First-principles data

| compound | space group | system | method | remark | result | measured |
|---|---|---|---|---|---|---|
| NiPd | I4_1/amd | - | PBE | - | magnetic moment 0.5 μB/atom | - |
| TiPO3F3 | Pca21 | - | r2SCAN+rVV10 | - | magnetic moment 0.0 μB/atom | - |
| CsKNi2F6 | P4/mmm | - | r2SCAN+U | - | magnetic moment 0.0 μB/atom | - |
| cubic perovskite thallium manganese chloride | - | - | PBE | - | volume 26 Å³/atom | - |
| lead(II) oxide | P4/nmm | - | rev-vdW-DF2 | - | magnetic moment 0.0 μB/atom | - |
| OsAsTe | P2_1/c | treated as non-magnetic | r2SCAN | - | theoretical least direct gap 1.15 eV | - |
| Nb13Sb3 | Fm-3 | - | PBE | - | shear modulus 76 GPa; Young's modulus 198 GPa | - |
| Ag3CuI4 | P-43m | - | HSE06 | - | theoretical least direct gap 2.43 eV; density 5.44 g/cm³; energy above competing phases 6 meV/atom | - |
| zirconium dichloride | R-3 | - | r2SCAN+D4 | the magnetic order is undecided | magnetic moment 0.1 μB/atom | - |
| rock-salt zirconium monosulfide | Fm-3m | - | PBE | - | shear modulus 50 GPa; Young's modulus 133 GPa | - |
| Cd2SeS | I-42d | - | HSE06 | - | magnetic moment 0.0 μB/atom | - |
| La2Cu2Ag | P4/mbm | - | PBE | - | volume 24 Å³/atom | - |
| Mg2PdIn | Fm-3m | - | PBE | - | density 5.87 g/cm³; energy above competing phases 46 meV/atom; cohesive energy 2.62 eV/atom; states at Fermi level 0.32 per eV per atom | - |
| Cs4I3Br | Pmm2 | - | HSE06 | - | formation energy -1.7 eV/atom | - |
| Mn5Fe4Al3 | C2/m | - | r2SCAN | - | density 5.95 g/cm³; cohesive energy 3.91 eV/atom; states at Fermi level 0.41 per eV per atom | - |
| Ba2LaInSe5 | Cmc2_1 | gap: HSE06, wavelength: 589, thickness: 500 | an independent-particle absorption spectrum (r2SCAN, shifted to HSE06's gap) | - | theoretical height of the onset of absorption above the band gap 0.13 eV; spread of the onset of absorption between polarisations 0.11 eV; absorption coefficient at 589 nm 1.27 per μm; limiting solar efficiency of a film 500 nm thick 19.8 % | - |
| Zr2Fe3Si | R-3m | - | PBE | - | largest atomic moment 1.64 μB; magnetisation 0.54 T; size of the spin polarisation at Fermi level 4 %; lead of parallel spins over the best other order 8 meV per magnetic atom | - |
| NaAlPoTe | I2_12_12_1 | - | HSEsol | - | theoretical least direct gap 2.35 eV; density 4.69 g/cm³; energy above competing phases 26 meV/atom | - |
| SrBiO2Cl | Cmmm | - | r2SCAN+rVV10 | - | volume 20 Å³/atom | - |
| Pr2ScNbAs2 | P-4m2 | - | r2SCAN | - | density 6.77 g/cm³; energy above competing phases 156 meV/atom; states at Fermi level 0.56 per eV per atom | - |
| WMoF6 | P4/mmm | - | HSE06 | - | formation energy -2.3 eV/atom | - |
| Cs2NaGaF6 | P-3m1 | - | HSE06 | - | theoretical least direct gap 8.28 eV | - |
| FeGa3O6 | Cm | - | r2SCAN | - | largest atomic moment 3.77 μB; magnetisation 0.00 T; lead of parallel spins over the best other order -84.6 meV per magnetic atom | - |
| CoRh2Se4 | C2/m | - | r2SCAN | - | largest atomic moment 2.19 μB; magnetisation 0.00 T; lead of parallel spins over the best other order -82 meV per magnetic atom | - |
| ZrMnFe | P-3m1 | - | r2SCAN | - | formation energy -0.2 eV/atom | - |
| NaAlSiC2 | P3m1 | - | HSE06 | - | volume 12 Å³/atom | - |
| EuIn2 | P-6m2 | - | PBE | - | volume 28 Å³/atom | EuIn2 (P63/mmc): volume 28.11 Å³/atom (diffraction) |
| Ca2MnCoH8 | Amm2 | - | PBEsol | - | theoretical band gap 0.0 eV | - |
| NiMnO3 | P212121 | - | r2SCAN+rVV10 | - | magnetic moment 0.0 μB/atom | NiMnO3 (R-3): saturation moment per atom 0.088 μB (298 K, room temperature, not ground state) |
| Rh2O3(II)-type indium oxide | - | - | r2SCAN+rVV10 | - | magnetic moment 0.0 μB/atom | - |
| PrRu2B2 | Fddd | - | PBE | 4f moments left out | magnetic moment 0.0 μB/atom | - |
| Mn2Ni3RuGa2 | R3m | - | r2SCAN | - | bulk modulus 175 GPa | - |